First-principles data

At the r2SCAN meta-GGA level, the (100) facet of Hf-Ta-Pt compound Hf₂TaPt₆ (space group Cmcm, no. 63) shows a vacuum work function of 4.9 eV.

At the r²SCAN+rVV10 level, NbSbF10 (space group P-1) shows a mean atomic volume of 14 Å³ per atom. When it is measured, the volume is 15.69 Å³/atom (diffraction).

At the HSE06 hybrid DFT level, CuGe₂O₅ (space group Pnma, no. 62) shows a site magnetic moment (max.) of 0.76 Bohr magnetons and a saturation magnetic polarisation Js of 0.00 T.

According to r²SCAN+rVV10, Cs₃K₇Zn₄Sn₄Te₁₇ (space group R3m, no. 160) has a mean atomic volume of 40 Å³ per atom.

At the r²SCANh level, Pb₄La₄Ti₇O₂₄ (lead lanthanum titanium oxide) (space group I4/mmm, no. 139) shows an E_f of -3.1 eV/atom.

At the r2SCAN meta-GGA level, Ti₄NbN₄ (titanium niobium nitride) (space group I4/m, no. 87) shows an electrical resistivity due to phonon scattering at 300 K in the direction of highest conductivity, calculated with r²SCAN of 32.24 micro-ohm cm, a r2SCAN electrical resistivity anisotropy ratio (max/min) of 2.02, an electrical resistivity due to phonon scattering at 77 K, calculated with Ziman's formula and the r2SCAN functional of 2.81 micro-ohm cm, a r2SCAN phonon-limited TCR at 300 K of 0.451 % per K, a Drude relaxation time at 300 K (r2SCAN) of 9.1 fs and an intraband plasma energy at the r2SCAN level of 3.73 eV.

At the r2SCAN meta-GGA level, NiBeAl3 (space group Cmcm) (spin-orbit: if heavy) shows a ρ(300 K) for 8 nm × 8 nm wire (r2SCAN, SOC-corrected where applicable) of 20.2 micro-ohm cm.

At the r2SCAN meta-GGA level, Mg₄Ti₂Ta₃N₉ (magnesium titanium tantalum nitride) (space group C2/m, no. 12) shows a ΔR between polarizations at 555 nm of 11 points.

According to HSE06 with spin-orbit coupling where it matters, averaged at 300 K, LiCdInP₂ (lithium cadmium indium phosphide) (space group P-4m2, no. 115) has an avg. mh* at the HSE06 level of 0.40 mₑ.

According to r2SCAN meta-GGA, the (100) facet of Mn-Co compound MnCo₇ (space group Im-3m, no. 229) has a surface energy per unit area of 2.6 J m⁻².

According to r²SCANh, CaAl₉Bi₂Sb₇Te (space group R3m, no. 160) has an E_f of -0.4 eV/atom.

According to DD-r²SCANH with spin-orbit coupling, TeSeO₄ (space group P2₁, no. 4) has a DD-r²SCANH direct–fundamental gap difference Eg,dir − Eg of 0.21 eV.

According to r²SCAN0, HoLuF₆ (holmium lutetium fluoride) (space group Fm-3m, no. 225) (remark: 4f moments left out) has a magnetization M of 0.0 μB/atom.

At the HSE06 hybrid DFT level, BeGa₂GeN₄ (space group Pc, no. 7) shows a calculated E_gap of 4.1 eV.

According to the Bethe-Salpeter equation (on r²SCAN's bands, from G0W0's gap), SnTe₃O₈ (space group Ia-3, no. 206) (gap: G0W0) has a calculated E_opt (lowest bright exciton, QP gap from G0W0) of 4.70 eV.

At the r2SCAN meta-GGA level, jadeite (NaAlSi₂O₆) (space group C2/c, no. 15) shows a B0 of 139 GPa. Experimentally, it has a bulk modulus of 125 GPa (jadeite, isothermal, K' fixed at 5.0, P-V-T X-ray diffraction).

At the HSE06 hybrid DFT level, YP3N6 (space group Fdd2) shows a calculated E_gap of 4.6 eV.

According to r²SCAN+U, AlTi(BO₃)₂ (space group P2/c, no. 13) has an E_f of -3.0 eV/atom.

According to r2SCAN meta-GGA, MnIr2Se4 (space group P2/m) has a magnetization M of 0.0 μB/atom.

At the r2SCAN meta-GGA level, Cu₃GaSe₄ (copper gallium selenide) (space group Pmn2₁, no. 31) shows a magnetization M of 0.0 μB/atom.

According to r2SCAN meta-GGA, Zr₂Te (zirconium telluride) (space group Pnma, no. 62) has a magnetization M of 0.0 μB/atom.

At the ensemble Monte Carlo (on r²SCAN's valleys corrected by HSE06) level, Cd₃InAsSe₂S (space group Pmm2, no. 25) (bands: hse06, direction: fastest, kelvin: 300, field: 100, length: 50) shows an electron peak velocity v_peak of 2.07 10⁷ cm/s, an electric field to reach 90% of the maximum electron drift velocity of 14 kV/cm, a field E_peak of maximum electron drift velocity of 18 kV/cm, an electron drift velocity reduction from E_peak to 2E_peak of 31 %, an electron ⟨v⟩ over the first 50 nm travelled at F = 100 kV/cm of 4.42 10⁷ cm/s and an electron mobility parallel to the electric field (Monte Carlo) of 1700 cm²/(V s).

According to Boltzmann equation in r²SCAN+U+rVV10, with Zn's mass set to 24.3, ZnCo2O4 (space group Fd-3m) (temperature: 300, mass of: Zn, mass: 24.3) has a relative coherence contribution to the lattice thermal conductivity at 300 K (BTE, r2SCAN+U, mass of one element modified) of 1.00 %, a relative contribution of four-phonon processes to the scattering of heat-carrying modes at 300 K, from the r²SCAN+U Boltzmann transport equation with the atomic mass of one element modified of 3.0 %, a mean free path Λ50 at which the normalised cumulative κ_lat reaches 0.5 (r²SCAN+U BTE, one element's mass modified, T = 300 K) of 302.2 nm, an a-axis phonon thermal conductivity κph at T = 300 K (Boltzmann transport, r2SCAN with Hubbard U, one element's mass artificially changed) of 91.83 W/(m·K), a lattice thermal conductivity along the b axis at 300 K (BTE, r2SCAN+U) with the atomic mass of one element modified of 91.83 W/(m·K) and a phonon thermal conductivity in the c direction at 300 K from the BTE with r2SCAN+U force constants and an artificial mass for one element of 91.83 W/(m·K).

At the HSE06 with spin-orbit coupling level, HfTe₅ (hafnium telluride) (space group Cmcm, no. 63) shows an energy gap Eg from HSE06 with spin-orbit interaction of 0.03 eV and a topologically nontrivial band gap calculated with HSE06 of 0.03 eV.

At the phonons alone in PBEsol, with the spins held in order, at 300 K level, Co2Ni (space group Pnma) shows a phonon-limited electrical resistivity at 300 K of 2.14 micro-ohm cm and a phonon-limited electron MFP at 300 K of 68.2 nm.

At the r²SCANh level, YTiTaO₆ (yttrium titanium tantalum oxide) (space group P2₁/c, no. 14) shows a calculated minimum vertical gap between the valence and conduction bands of 4.88 eV, a calculated Eg (with SOC) of 4.88 eV, a D_calc of 6.54 g/cm^3 and a signed distance to the hull of all other phases (positive above) of -3 meV atom⁻¹.

At the HSEsol level, pyrochlore Y₂Ti₂O₇ (space group Fd-3m, no. 227) shows an E_f of -3.6 eV/atom. As measured, Y2Ti2O7 (Fd-3m) has a formation enthalpy of -3870 kJ/mol (powder, 298.15 K, oxide melt solution calorimetry).

At the HSE06 hybrid DFT level, Lu₂SeS₂ (space group Immm, no. 71) shows a calculated minimum vertical gap between the valence and conduction bands of 3.22 eV.

According to RPBE against the same mixture relaxed again, Sc₃SiB₅ (space group R32, no. 155) (compare: mixture) has a RPBE energy relative to the mixture of competing phases of 41 meV atom⁻¹.

At the r2SCAN meta-GGA level, the (13-1) facet of LuTiTaO₆ (lutetium titanium tantalum oxide) (space group P2₁/c, no. 14) shows an ionization energy of 7.0 eV.

At the r2SCAN meta-GGA level, BaAu2SnTe4 (space group I222) shows a mean atomic volume of 36 Å³ per atom.

According to HSE06 hybrid DFT, the Ta-W-Re compound TaW₂Re (space group Fm-3m, no. 225) has a calculated E_gap of 0.0 eV.